Task: estimate the GW (G₀W₀@r²SCAN) result for C2H6Br2SSe in P21/c (at 0.5 GPa).
Answer: calculated Eg (direct) 4.163 eV

Task: estimate the HSE06 result for ZnSnS3 in R-3.
Answer: calculated Eg (direct) 2.409 eV and harmonic mean of the directional hole effective masses 0.539 m_0

Q: What does HSE06 give for Ga2S2Te in I41md (+1% uniaxial strain along [100], other dimensions held)?
A: The calculated Eg (direct) is 3.178 eV, the strain energy is 0.219 meV atom⁻¹ and the uniaxial stress (tension positive) is 0.489 GPa.

Q: What does HSE06+D3 give for InSeCl7 in P1 (P = 3 GPa)?
A: The calculated Eg (direct) is 4.206 eV.

As measured, SnWO4 (P213) has a band gap of 2.6 eV (β, cubic).
Task: estimate the r2SCAN result for cubic SnWO4.
Answer: calculated Eg (direct) 3.865 eV

Q: What does DD-RSH-CAM give for PbMgS2 in Pmc21 (fixed MgHgS2 cell)?
A: The calculated Eg (direct) is 1.654 eV.

When CdTe (P63mc) is measured, the band gap is 1.47 eV (film, UV-Vis absorption).
Task: estimate the r2SCAN result for wurtzite CdTe in P63mc.
Answer: calculated Eg (direct) 1.201 eV

Q: What does HSE12 give for InLa3Ba3O9 in R3?
A: The calculated Eg (direct) is 4.672 eV.

Task: estimate the HSE06+D3(BJ) result for C8H12 in C2/c (P = 6 GPa).
Answer: calculated Eg (direct) 7.347 eV and harmonic mean of the directional hole effective masses 4.168 m_0

Q: What does HSE06+D3(BJ) give for BaP2O4H4 in Ccce (+1% uniaxial strain along [001], other dimensions held)?
A: The calculated Eg (direct) is 6.721 eV and the harmonic mean of the directional hole effective masses is 1.622 m_0.

Task: estimate the TASK result for B6NAs5 in Pmm2.
Answer: calculated Eg (direct) 0.773 eV

Task: estimate the r2SCAN result for AlIn6Sb7 in R3m (uniaxial strain ε = +2% along [0001]) (remark: doubtful: the gap is so narrow that the bands may be crossed or inverted).
Answer: calculated Eg (direct) 0.082 eV

Q: What does HISS give for C23H25NO4 in P-1 (at 1 GPa)?
A: The calculated Eg (direct) is 2.840 eV.

Measurements on Ti3La4O12 (R-3) find an optical gap of 3.9 eV (at an unstated temperature, from a diffuse-reflectance Tauc plot, on a powder).
Task: estimate the HSE06 result for Ti3La4O12 in R-3 (biaxially strained by -3% in the (11-20) plane, cell otherwise fixed).
Answer: calculated Eg (direct) 4.379 eV

Task: estimate the HSE06+D3(BJ) result for C8H7BrO2 in P-1.
Answer: calculated Eg (direct) 3.394 eV

Q: What does mTASK give for Mg2PbSe2Te in Immm (uniaxial strain ε = +1.5% along [001])?
A: The calculated Eg (direct) is 2.298 eV.

Q: What does HSE06 give for CaBaSeTe in R3m?
A: The calculated Eg (direct) is 3.046 eV.

Q: What does PBEsol give for LiTaF6 in P42/mcm?
A: The calculated Eg (direct) is 5.907 eV.

Experiment gives unstrained Ag2Mo2O7 (P-1) a smallest direct gap of 2.71 eV (diffuse reflectance).
Q: What does r2SCAN give for Ag2Mo2O7 in P-1 (+2% biaxial strain in the (100) plane) (remark: doubtful: the cell isn't fully relaxed)?
A: The calculated Eg (direct) is 1.863 eV.

Q: What does MS0 give for GaZnAsS in R3m?
A: The calculated Eg (direct) is 1.350 eV.

When Ar (Fm-3m) is measured, the band gap is 14.2 eV (fcc).
Q: What does HSE06+D3 give for fcc Ar?
A: The calculated Eg (direct) is 10.20 eV and the energy with respect to the hexagonal close-packed structure is 0.17 meV atom⁻¹.

Task: estimate the PBEsol result for Ge6S3Se2Te in Cm (remark: doubtful: the gap is so narrow that the bands may be crossed or inverted).
Answer: calculated Eg (direct) 0.024 eV

Q: What does r2SCAN give for SnCd3Pb2S6 in P3m1?
A: The calculated Eg (direct) is 0.886 eV.

Task: estimate the HSE06 result for InAlW2S8 in Cm.
Answer: calculated Eg (direct) 1.070 eV and median optical excitation energy 2.990 eV